DFT results

According to DFT-LDA, the Ba-La-Au-Ga compound BaLaAuGa (F-43m, No. 216) has an E_f of -0.49 eV/atom.
At the AM05 level, the Nb-W-Mo compound NbW2Mo9 (Immm, No. 71) ((010)-plane biaxial strain: +0.75%) shows a DOS within ~0.4 eV of E_F of 0.584 states/eV per atom.
According to HSE06 hybrid DFT, the La-Lu-Cu compound LaLu2Cu (P4mm, No. 99) has a theoretical energy gap of 0.00 eV.
According to SCAN, the Ba-Pt-Cu compound BaPt2Cu4 (I4/mmm, No. 139) has a mean atomic volume of 15.7 Å3/atom.
According to DFT (PBEsol), BaLa2Se4 (Fd-3m) has an elastic tensor component C44 of 12.89 GPa and a polycrystalline Poisson's ratio ν (Hill average) of 0.439.
Experimentally, Ge (Fd-3m) has a volume of 22.63 Å³/atom (298 K, diffraction). At the PET-OMAD-S (machine-learned potential) level, Ge shows a mean atomic volume of 22.8 Å3/atom.
At the DFT (PBEsol) level, InAl2GaP2Sb2 (Pm, No. 6) (keeping the InAl2GaAs2Sb2 lattice) shows a lowest zone-centre optic mode frequency (negative when imaginary) of 52.17 cm-1.
According to DFT (PBEsol), In4Al2As3Sb3 (P3m1) (on the lattice of In4Al2P3Sb3) has a lowest zone-centre optic mode frequency (negative when imaginary) of 22.79 cm-1.
According to PET-MAD-S 1.6 (machine-learned potential), the cadmium tin lead arsenide Cd2SnPbAs4 (I-42m, No. 121) has a bulk modulus of 52 GPa.
At the r2SCAN meta-GGA level, the V-Cu compound VCu3 (Pm-3m, No. 221) shows an E_f of 0.17 eV/atom.
At the HSE06 hybrid DFT level, the lanthanum yttrium selenide LaY3Se8 (Cm, No. 8) shows a theoretical energy gap of 2.36 eV.
At the GFN1-xTB (tight binding) level, Si6SnC2Ge3 (Fmm2, No. 42) shows a bulk modulus of 92 GPa.
At the HSE06 hybrid DFT level, the Sr-Pd-Ga compound SrPdGa3 (I4mm, No. 107) (keeping the SrPdAl3 lattice) shows a DOS within ~0.2 eV of E_F of 0.335 states/eV per atom.
At the rev-vdW-DF2 level, the Rh-Sn compound RhSn2 (Fm-3m, No. 225) ((001)-plane biaxial strain: -1%) shows a DOS within ~0.2 eV of E_F of 0.432 states/eV per atom, a Fermi-surface average of v_F of 7.643 10⁵ m/s, an E(ε) − E(0) of 2.057 meV per atom and an average in-plane stress (tensile positive) of -1.419 GPa.
According to TASK, InGeSbI6 (P312, No. 149) has a theoretical energy gap of 1.73 eV.
At the HLE17 level, Fr2MoOBr5 (I4mm, No. 107) (remark: doubtful) shows a directionally averaged hole effective mass (harmonic mean) of 2.159 mₑ.
At the r2SCAN meta-GGA level, Cu2GaBO4 (I-4, No. 82) shows a ρ of 5.784 g cm⁻³, a mean nearest-neighbour distance of 1.684 Å, a cell length a of 4.453 Å, a c of 7.863 Å and a mean bond length at the Cu site for 4-fold coordination of 2.101 Å.
At the MS2 level, the barium zirconium tin oxide Ba2ZrSnO6 (Fm-3m, No. 225) (remark: doubtful: it includes the strain energy of another functional's geometry) shows an E_f of -2.89 eV/atom.
According to SevenNet-0 (machine-learned potential), the magnesium cadmium zinc sulfide MgCdZnS3 (R3m, No. 160) (uniaxially strained by -2% along [11-20]) has a mean atomic volume of 23.0 Å3/atom.
According to SCAN, MgPtAs (F-43m) has a theoretical energy gap of 0.00 eV.
In experiments on BiVO4 (Pbcn), the volume is 13.46 Å³/atom (diffraction). At the HSE06 hybrid DFT level, tetragonal scheelite BiVO4 (I41/a, No. 88) shows a mean atomic volume of 12.7 Å3/atom.
According to HSE06 hybrid DFT, the Mg-Nb-In compound Mg2NbIn (P4/mmm, No. 123) has a Debye temperature (elastic) of 405.4 K.
According to SevenNet-l3i5 (machine-learned potential), the Ta-W-Mo-Co compound TaW2MoCo2 (Fmm2, No. 42) has an E_f of -0.21 eV/atom.
According to DFT-LDA, Mo2SnPbO8 (P21) (remark: doubtful: it includes the strain energy of another functional's geometry) has an E_f of -2.03 eV/atom.
At the PET-OMat-S (machine-learned potential) level, BeCdZn2S4 (I-42m) shows a lowest zone-centre optic mode frequency (negative when imaginary) of 79.75 cm-1.
At the DFT (PBEsol) level, PbB2S4 (I422, No. 97) shows an elastic tensor component C44 of 25.23 GPa, a highest Γ-point phonon frequency of the simulation cell of 779.0 cm-1, a polycrystalline Poisson's ratio ν (Hill average) of 0.273, a polycrystalline longitudinal elastic wave velocity v_l of 4.456 km/s, a polycrystalline shear wave velocity of 2.491 km/s and a Debye temperature (elastic) of 311.0 K.
According to HSE06 hybrid DFT, HfMo3 (P4/mmm) has a DOS within ~0.2 eV of E_F of 0.597 states/eV per atom, a Fermi-surface average of v_F of 7.105 10⁵ m/s, a G_H of 64.34 GPa, a VRH Young's modulus of 176.3 GPa, an elastic tensor component C11 of 311.7 GPa and an elastic tensor component C12 of 224.8 GPa.
At the PET-MAD-S 1.6 (machine-learned potential) level, the Ca-Cu-Al compound CaCuAl (P-62m, No. 189) shows a G_H of 36.41 GPa, a VRH Young's modulus of 90.53 GPa, an elastic tensor component C11 of 95.06 GPa, an elastic tensor component C12 of 32.37 GPa, an elastic tensor component C13 of 42.55 GPa and an elastic tensor component C33 of 106.2 GPa.
When TiTe2 (P-3m1) is measured, the formation enthalpy is -50.9 kcal/mol, or -0.736 eV/atom. At the MS0 level, TiTe2 (Fd-3m) shows an E_f of -0.71 eV/atom.
According to DFT (PBEsol), the lead germanide PbGe3 (P-4m2, No. 115) (remark: without LO-TO splitting) has a maximum zone-center phonon frequency (no LO-TO splitting) of 238 cm-1.
According to r2SCAN meta-GGA, the Mg-Zr-Zn-Sn compound MgZrZnSn (Pmmm, No. 47) has an E_f of -0.34 eV/atom.
According to BLYP, TaWSi2C4 (P3m1, No. 156) has an E_f of -0.03 eV/atom.